Simulation summary

Cu4HfGeO8 (C2/m) | r²SCAN | enthalpy of formation: -1.5 eV atom⁻¹
TiZrO4 (No. 166) | r²SCAN | enthalpy of formation: -3.4 eV atom⁻¹; vs measured: TiZrO4 (orthorhombic alpha-PbO2 type, disordered, Pbcn): formation enthalpy -2015 kJ/mol, or -3.481 eV/atom (powder, 298 K, oxide-melt solution calorimetry with tabulated oxide enthalpies)
CsLiZrF6 (P-31c) | PET-MAD-S 1.6+D3(BJ) (machine-learned potential) | enthalpy of formation: -3.7 eV atom⁻¹
PtIrTi6 (No. 200) | PBEsol | enthalpy of formation: -0.6 eV atom⁻¹
MoC (No. 216) | r²SCAN | enthalpy of formation: 0.4 eV atom⁻¹; vs measured: MoC (phase not stated): formation enthalpy -28.5 kJ/mol (298.15 K)
PdRb2F3I (No. 38) | HSE06 | enthalpy of formation: -2.0 eV atom⁻¹
Zn2SbTi3O8 (No. 166) | r²SCAN | enthalpy of formation: -2.3 eV atom⁻¹
Hf4NbN4 (I4/m) | r2SCAN+SOC | enthalpy of formation: -1.7 eV atom⁻¹
Zr2V2B3 (C2/m) | PET-OMAD-S (machine-learned potential) | enthalpy of formation: -0.3 eV atom⁻¹
Pb3CdS4 (Amm2) | LDA (remark: doubtful: it includes the strain energy of another functional's geometry) | enthalpy of formation: -0.5 eV atom⁻¹
In3Zn3Ag2 (No. 155) | r²SCAN | enthalpy of formation: 0.1 eV atom⁻¹
Al3Ru3NbTi (No. 25) | OFR2 | enthalpy of formation: -0.4 eV atom⁻¹
Sr2TiRuO6 (Fm-3m) | HSE06 | enthalpy of formation: -2.6 eV atom⁻¹
SrCuSb2 (P4/nmm) | HSE06 (remark: doubtful: it includes the strain energy of another functional's geometry) | enthalpy of formation: -0.6 eV atom⁻¹
VBaSe2H (No. 123) | N12 (remark: not the ground state; doubtful: it includes the strain energy of another functional's geometry) | enthalpy of formation: -0.7 eV atom⁻¹
Zr6C (No. 162) | LDA | enthalpy of formation: -0.2 eV atom⁻¹
Sn2CaTe3 (No. 164) | PET-OMat-S (machine-learned potential) | enthalpy of formation: -0.7 eV atom⁻¹
Ru2O2BrCl3 (No. 5) | rev-vdW-DF2 | enthalpy of formation: -0.9 eV atom⁻¹
PbCdP2 (No. 115) | rSCAN | enthalpy of formation: 0.0 eV atom⁻¹
CrVP (No. 189) | RPA@r2SCAN | enthalpy of formation: -0.7 eV atom⁻¹
Sn3Mo2Se10 (No. 12) | r2SCAN+rVV10 | enthalpy of formation: -0.4 eV atom⁻¹
CaSrN4 (No. 5) | PET-OMAD-S (machine-learned potential) | enthalpy of formation: -0.7 eV atom⁻¹
Sn3GaMg4Ba2 (No. 115) | PET-OMat-S (machine-learned potential) | enthalpy of formation: -0.5 eV atom⁻¹
RbK3Ga4H4 (Pm) | LDA (remark: doubtful: it includes the strain energy of another functional's geometry) | enthalpy of formation: -0.2 eV atom⁻¹